Computed values

Rb2GeF6 in P-3m1 by DFT-r2SCAN -> high-frequency dielectric constant 2.07, lowest Γ-point optical vibrational wavenumber 71 cm-1, maximum phonon frequency ω_max at Γ (with NAC) 634 cm-1
LaCuZnP2 in P3m1 by DFT-r2SCAN -> high-frequency dielectric constant 15.98, lowest Γ-point optical vibrational wavenumber 74 cm-1, maximum phonon frequency ω_max at Γ (with NAC) 339 cm-1
BeSe in P6_3/mmc by DFT-HSE06 -> high-frequency dielectric constant 10.10, lowest Γ-point optical vibrational wavenumber -228 cm-1, maximum phonon frequency ω_max at Γ (with NAC) 525 cm-1 [measured: BeSe (F-43m): electronic permittivity = 6.1]
Rb2TeO3 in C2/m by DFT-HSE06 -> high-frequency dielectric constant 2.53, lowest Γ-point optical vibrational wavenumber -46 cm-1, maximum phonon frequency ω_max at Γ (with NAC) 797 cm-1
Rb2PbF6 in P-3m1 by DFT-r2SCAN -> high-frequency dielectric constant 2.25, lowest Γ-point optical vibrational wavenumber 41 cm-1, maximum phonon frequency ω_max at Γ (with NAC) 518 cm-1
Cs2SiF6 in Fm-3m by DFT-r2SCAN -> high-frequency dielectric constant 1.97, lowest Γ-point optical vibrational wavenumber 66 cm-1, maximum phonon frequency ω_max at Γ (with NAC) 772 cm-1
KLiTe in P63/mmc by DFT-r2SCAN -> high-frequency dielectric constant 4.04
Cs3BiF6 in Fm-3m by DFT-r2SCAN -> high-frequency dielectric constant 2.27, lowest Γ-point optical vibrational wavenumber -88 cm-1, maximum phonon frequency ω_max at Γ (with NAC) 468 cm-1
K3CoF6 in Fm-3m by DFT-r2SCAN -> high-frequency dielectric constant 2.17, lowest Γ-point optical vibrational wavenumber -79 cm-1, maximum phonon frequency ω_max at Γ (with NAC) 633 cm-1
Li2SiF6 in P321 by DFT-r2SCAN -> high-frequency dielectric constant 1.94
CaSnF6 in Fm-3m by DFT-r2SCAN -> high-frequency dielectric constant 1.84, lowest Γ-point optical vibrational wavenumber -24 cm-1, maximum phonon frequency ω_max at Γ (with NAC) 643 cm-1
Ca2BiBr in R-3m by DFT-r2SCAN -> high-frequency dielectric constant 6.58